| Compound | Space group | System | Method | Remark | Atomic volume [Å³/atom] | experiment |
|---|---|---|---|---|---|---|
| Pb2CdO2I2 | C2/m | - | DFT-LDA | - | 24.2 | - |
| rhombohedral RbK2LuBr6 | R3 | - | optB88-vdW | - | 38.0 | - |
| BaSe3 | P-421m | at 0.5 GPa | PET-MAD-S 1.6 (machine-learned potential) | - | 28.4 | BaSe3 (P-421m) at ambient pressure: volume = 28.15 Å³/atom (diffraction) |
| tetragonal ScHfTi2Sb2 | I4mm | - | r2SCAN meta-GGA | - | 20.5 | - |
| tetragonal Mg4SeTe3 | I-42m | (001) biaxial strain, ε = +0.8% | PET-OMat-S+D3(BJ) (machine-learned potential) | - | 31.2 | - |
| rhombohedral K2CdSnCl6 | R-3 | - | HISS+SOC | - | 29.6 | - |
| tetragonal Li2RaSiSe4 | I-42m | - | HSE06 hybrid DFT | - | 26.1 | - |
| cubic Y3InN | Pm-3m | - | PET-OMat-S (machine-learned potential) | - | 22.4 | - |
| tetragonal Ti2Ni | I4/mmm | - | SCAN | - | 14.4 | Ti2Ni (Fd-3m): volume = 15.11 Å³/atom (diffraction) |
| orthorhombic SrMg2InSn | Fmm2 | - | HSE06 hybrid DFT | - | 28.1 | - |
| tetragonal Y2LuAlO | P4/mmm | P = 10 GPa | r2SCAN meta-GGA | - | 18.7 | - |
| TiMo2GaC2 | P63/mmc | - | HSE06 hybrid DFT | - | 11.8 | - |
| cubic ScAu2Zn | Fm-3m | - | GGA-PBEsol | - | 17.0 | - |
| Ca2Pt3Si | R-3m | - | MS2 | - | 17.8 | - |
| monoclinic KAgAcScSe4 | P2/m | - | optB86b-vdW | - | 27.0 | - |
| orthorhombic Cs2PtS2 | Immm | - | OFR2 | - | 28.2 | - |
| cubic ZrRu2Ge | Fm-3m | - | r2SCAN meta-GGA | - | 15.2 | - |
| monoclinic copper germanium sulphide | - | (001) biaxial strain, ε = -1.5% | r2SCAN meta-GGA | - | 17.9 | - |
| orthorhombic Hf2PtPd | Amm2 | - | HISS | - | 18.5 | - |
| Y2ZnGeO6 | R-3 | - | r2SCAN meta-GGA | - | 11.1 | - |
| orthorhombic Co4CuAgAl2 | Cmmm | (001) biaxial strain, ε = +3% | r2SCAN meta-GGA | - | 13.1 | - |
| monoclinic Pb9Te2Se | C2/m | - | GGA-PBEsol | doubtful: it relaxed to a cell whose proportions differ from the given one's by over 8% | 31.3 | - |
| cubic Ba2ZrTiO6 | Fm-3m | under uniaxial strain of -1.5% in the [111] direction | optB88-vdW | - | 14.0 | - |
| hcp Ag | P63/mmc | - | WC | - | 16.8 | volume = 17.81 Å³/atom (diffraction) |
| Cd4ZnSTe4 | R3m | -1% biaxial strain in the (11-20) plane | PET-MAD-S 1.6 (machine-learned potential) | - | 31.4 | - |
| monoclinic BiSbSTeSe | Cm | (100) biaxial strain, ε = +1% | r²SCAN+D4 | - | 30.0 | - |
| Ti7MnGe4 | C2/m | +1.6% biaxial strain in the (001) plane | PET-OMAD-S (machine-learned potential) | - | 15.5 | - |
| Zr3Ga | P63/mmc | - | r2SCAN meta-GGA | - | 20.7 | - |
| Si2GeSn | Fmm2 | - | HSE06 hybrid DFT | - | 25.4 | - |
| rhombohedral SnSiGe2 | R3m | P = 1 GPa | r2SCAN meta-GGA | - | 24.5 | - |
| monoclinic Zn2Cd2SSe2Te | Cm | - | r2SCAN meta-GGA | - | 26.0 | - |
| chalcopyrite magnesium silicon diphosphide | - | - | PET-MAD-S 1.6 (machine-learned potential) | - | 21.0 | volume = 20.65 Å³/atom (diffraction) |